| crystal | symmetry | case | theory | result | expt. |
|---|---|---|---|---|---|
| LuMn4P12 | Im-3 | - | PBE | total magnetic moment per atom 0.28 μB per atom | - |
| AlB3Sb4 | P-6m2 | - | LDA | formation energy from the elements 0.99 eV per atom | - |
| Ga3Al4P4As3 | R3m | - | MACE-MPA-0 (machine-learned potential) | formation energy from the elements -0.49 eV per atom | - |
| t-hafnium oxide | - | P = 7.5 GPa | PBEsol | volume 10.5 Å3/atom | HfO2 (P21/c) at ambient pressure: volume = 11.53 Å³/atom (diffraction) |
| TiSn2S6 | P-3m1 | +1.6% biaxial strain in the (0001) plane | PBE+D3(BJ) | direction-averaged hole mass m_h (harmonic mean) 0.855 m0; ΔE vs. the undeformed cell 4.915 meV atom⁻¹; half-trace of the in-plane stress tensor (compression negative) 2.359 GPa | - |
| Ruddlesden-Popper Ba2SnO4 | I4/mmm | - | CHGNet 0.3.0+D3(BJ) (machine-learned potential) | minimum optical phonon frequency ω_min at the Γ point (imaginary modes negative) 73.63 cm-1 | - |
| MnZn3 | Pm-3m | fixed MnNi3 cell | PBEsol | mean NN distance 2.478 angstrom; mean distance between the zinc site and the 12 closest atoms 2.478 angstrom | - |
| GaAlAsSb | P3m1 | +2% isotropic strain within the (0001) plane | PBE+D4 | ΔE vs. the undeformed cell 8.508 meV atom⁻¹; half-trace of the in-plane stress tensor (compression negative) 2.636 GPa | - |
| LiZnP | F-43m | -1% biaxial strain in the (001) plane | PBE | minimum optical phonon frequency ω_min at the Γ point (imaginary modes negative) 228.8 cm-1; orientationally averaged electronic relative permittivity ε_r,∞ 9.909; long-wavelength index of refraction (isotropic average) 3.148 | - |
| ScNbNi2 | Pm | +2.4% uniaxial strain along [100], other dimensions held | PBE | average DOS within approximately ±0.2 eV of the Fermi level 0.787 states/eV per atom; average band velocity magnitude at E_F 1.965 10⁵ m/s | - |
| lutetium phosphate | P6222 | - | PBE | CBM effective mass 0.53 m0 | - |
| InAlPSb | Pmm2 | fixed InGaPSb cell | r2SCAN+rVV10 | theoretical minimum direct energy gap 0.478 eV | - |
| In2GaAs3 | Cc | +3% shear strain between [001] and [010] | PBE | mean NN distance 2.556 angstrom; minimum first-shell distance around Ga 2.495 angstrom; maximum first-shell bond length around gallium 2.531 angstrom | - |
| TiCoSi | P-62m | uniaxial strain ε = +1% along [1-100] | PBEsol | strain averaged over the two transverse directions -0.283 % | - |
| Föppl-structure lithium peroxide | - | +0.75% isotropic strain within the (0001) plane | GW (G0W0@PBE) | theoretical energy gap 5.34 eV | unstrained LiO (P63/mmc): optical gap = 3.0 eV (powder, 295 K, UV/Vis diffuse reflectance) |
| ordered PtS0.5Se1.5 | Pm | - | PBE | theoretical energy gap 0.00 eV | - |
| SnGeSeTe | Pmm2 | - | LDA | polycrystalline shear modulus in the Voigt-Reuss-Hill approximation 18.00 GPa; VRH-averaged elastic modulus E 47.61 GPa; isotropic Poisson ratio (VRH) 0.323; aggregate compressional wave velocity V_P 3.346 km s⁻¹; shear sound speed (polycrystalline) 1.712 km s⁻¹; Debye temperature from elastic constants 190.6 K | - |
| Sc2In2Al3N7 | R3m | -1% isotropic strain within the (0001) plane | r2SCAN | direction-averaged hole mass m_h (harmonic mean) 0.657 m0; ΔE vs. the undeformed cell 3.825 meV atom⁻¹; half-trace of the in-plane stress tensor (compression negative) -5.644 GPa | - |
| AgScSSe | Cc | - | LDA | theoretical minimum direct energy gap 1.908 eV | - |
| monoclinic SrBiO3 | - | +1.5% isotropic strain within the (001) plane | PBEsol | volume 15.7 Å3/atom | unstrained SrBiO3 (P21/c): volume = 15.38 Å³/atom (diffraction) |
| HfSnS2Se2 | - | sheet, -1% uniaxial strain in its plane, at right angles to a shortest lattice vector | r2SCAN | in-plane strain perpendicular to the loading direction 0.226 % | - |
| CdZnSSe | P3m1 | - | Stillinger-Weber (force field) | volume 23.8 Å3/atom | - |
| wurtzite cadmium selenide | P63mc | relaxed from Cmc2_1 | PBEsol | E − E_WZ 0.00 meV atom⁻¹ | - |
| Pd2GeSi | P21 | +1.6% biaxial strain in the (001) plane | PET-OMAD-S (machine-learned potential) | ΔE vs. the undeformed cell 3.190 meV atom⁻¹; half-trace of the in-plane stress tensor (compression negative) 2.221 GPa | - |